SnC (P4_2/mnm) | DFT-r2SCAN | volume per atom: 17 Å3/atom
L21 ScCo2Sn | DFT-PBEsol | volume per atom: 14 Å3/atom [measured: volume = 14.81 Å³/atom (diffraction)]
KNO3 (R32) | DFT-HSE06 | volume per atom: 18 Å3/atom [measured: KNO3 (R3m): volume = 15.92 Å³/atom (diffraction)]
Li3VS3Se (R3m) | DFT-r2SCAN | volume per atom: 27 Å3/atom
Cd2Mg3S2Te3 (R3m), +2% biaxial strain in the (0001) plane | DFT-PBEsol | volume per atom: 30 Å3/atom
SrCa4O5 (C2/m), -0.8% biaxial strain in the (001) plane | rigid-ion Morse (force field) | volume per atom: 14 Å3/atom
CsLiTeCl6 (P312), P = 8 GPa | DFT (LDA) | volume per atom: 23 Å3/atom
InGa2Ge (Pmmm) | SevenNet-l3i5 (machine-learned potential) | volume per atom: 22 Å3/atom
AgAlSe2 (R-3m) | DFT-r2SCAN | volume per atom: 23 Å3/atom [measured: AgAlSe2 (I-42d): volume = 23.83 Å³/atom (diffraction)]
Hg2Pd3 (C2/m) | MACE-MPA-0 (machine-learned potential) | volume per atom: 18 Å3/atom
HfZnCuAl (F-43m) | DFT-PBEsol | volume per atom: 15 Å3/atom
CaPbC4N4S4 (C2) | PET-OMAD-S (machine-learned potential) | volume per atom: 18 Å3/atom